DFT results

crystal  space group  case  functional  remark  result  measured
Mo4WNb  Cmm2  -  PBEsol+SOC  -  calculated band gap 0.0 eV  -
ZrBa2Li2S5  C2/m  +1% biaxial strain in the (001) plane  PBEsol  -  energy relative to the unstrained structure 1.428 meV per atom; mean in-plane stress σ∥ (positive = tensile) 1.001 GPa  -
Re3Si  Pm-3n  -  HISS  -  DOS within ~0.2 eV of EF 0.689 states/eV per atom  -
BaRuP  P4/nmm  -  r2SCAN  -  ρλ along the c-axis 51.95 10⁻¹⁶ Ω m²  -
Zn3La  Pmmn  -  r2SCAN  -  DOS within ~0.2 eV of EF 0.664 states/eV per atom  -
K3Cs2ClI4  Immm  -  MACE-MPA-0 (machine-learned potential)  -  E_form -1.7 eV atom⁻¹  -
AgKC2  P4/mmm  -2.25% biaxial strain in the (110) plane  r2SCAN  -  energy relative to the unstrained structure 13.92 meV per atom; mean in-plane stress σ∥ (positive = tensile) -4.413 GPa  -
Sr2Lu2Cu2Se3S3  Cm  -  r2SCAN  -  E_form -1.8 eV atom⁻¹  -
WBiBaKO6  F-43m  -  r2SCAN  -  E_form -2.3 eV atom⁻¹  -
wurtzite zinc sulphide  P6_3mc  +2.25% shear strain between [1-100] and [0001]  HISS  -  softest optical mode frequency at q = 0 (negative if unstable) 75.89 1/cm  -
Ta5C2Ge2Sn  R3m  -  PBEsol  -  E_form 0.3 eV atom⁻¹  -
SnSi3S8  P-4  -  PBEsol  -  polycrystalline transverse sound velocity 2.382 km/s; θD from elastic constants 275.6 K  -
Ge3Si6C  Cm  +1.5% uniaxial strain along [001]  r2SCAN  -  maximum first-shell bond length around carbon 2.171 angstrom; average transverse strain -0.241 %  -
SnHfSSe3  Cm  -  r2SCAN0+SOC  -  calculated min. direct gap 2.601 eV  -
V2Ni4Al3Ga3  I4/mmm  -  MACE-MPA-0 (machine-learned potential)  -  softest optical mode frequency at q = 0 (negative if unstable) 78.51 1/cm  -
InAu5P  P4/mmm  -  HSE06  doubtful: it includes the strain energy of another functional's geometry  E_form 0.1 eV atom⁻¹  -
GaInAsP  P-4m2  +0.75% uniaxial strain along [001]  r2SCAN  -  energy relative to the unstrained structure 0.318 meV per atom; applied uniaxial stress (σ > 0 for tension) 0.566 GPa  -
Na6OTe2  Fm-3m  -  PBEsol  doubtful  harmonic mean of the directional hole effective masses 1.375 m_e  -
RuSbAs  Pmn2_1  -  r2SCAN  -  me* 0.73 m_e  -
GaAuTe2  P1  -1% biaxial strain in the (001) plane  PET-OMat-S+D3(BJ) (machine-learned potential)  -  cell volume per atom 28 Å³ per atom  -
HgAg2GeSe4  I-42m  -  HSE06  -  cell volume per atom 27 Å³ per atom  -
ZnCd4STe4  R3m  -1.5% biaxial strain in the (11-20) plane  PET-MAD-S 1.6 (machine-learned potential)  -  cell volume per atom 31 Å³ per atom  -
yttrium niobate  I4_1/amd  -  r2SCANh  -  calculated min. direct gap 5.471 eV  YNbO4 (monoclinic fergusonite, C2/c): band gap 4.56 eV (powder, 300 K, diffuse reflectance)
PtPd2MnO6  Cmmm  +1.5% biaxial strain in the (001) plane  PBEsol  -  DOS within ~0.2 eV of EF 0.417 states/eV per atom; spin polarization near EF -43.74 %; maximum spin magnetic moment on a single atom 3.265 Bohr magnetons; energy relative to the unstrained structure 2.258 meV per atom; mean in-plane stress σ∥ (positive = tensile) 2.225 GPa  -
Ga2ZnAg2  P-3m1  -  HSE06  -  DOS within ~0.2 eV of EF 0.191 states/eV per atom  -
Al2Co3B2  Cmmm  -  HSEsol  -  DOS within ~0.2 eV of EF 0.358 states/eV per atom  -
AgGaTe2  I-42d  +2.4% shear strain between [100] and [001]  HSE06  without LO-TO splitting  maximum zone-center phonon frequency (no LO-TO splitting) 205 1/cm  -
Ti6SeO5  P-62m  -1% biaxial strain in the (10-10) plane  CHGNet 0.3.0 (machine-learned potential)  -  energy relative to the unstrained structure 0.849 meV per atom; mean in-plane stress σ∥ (positive = tensile) -1.582 GPa  -
AlGaBAs3  P3m1  -  PET-OMat-S (machine-learned potential)  -  softest optical mode frequency at q = 0 (negative if unstable) 59.17 1/cm; directionally averaged lattice thermal conductivity κL at 300 K 20.10 W m-1 K-1; lattice thermal conductivity perpendicular to the c axis at 300 K 21.63 W m-1 K-1; lattice thermal conductivity κL along c at 300 K 17.04 W m-1 K-1; lattice thermal conductivity (κxx + κyy + κzz)/3 at 300 K with one isotope per element 20.37 W m-1 K-1  -
Au4In2Sn3BiSb2  I-42m  -  PBEsol  -  DOS within ~0.4 eV of EF 0.430 states/eV per atom  -
NbWO4  Cmmm  -  PBEsol  -  DOS within ~0.2 eV of EF 0.495 states/eV per atom; G_VRH 124.9 GPa; Young's modulus (Voigt–Reuss–Hill average) 325.9 GPa; isotropic Poisson ratio (VRH) 0.305; speed of sound (longitudinal, polycrystalline) 7.305 km/s; polycrystalline transverse sound velocity 3.869 km/s  -
Nb2Li2Se3Te  P3m1  -  LDA  -  cell volume per atom 18 Å³ per atom  -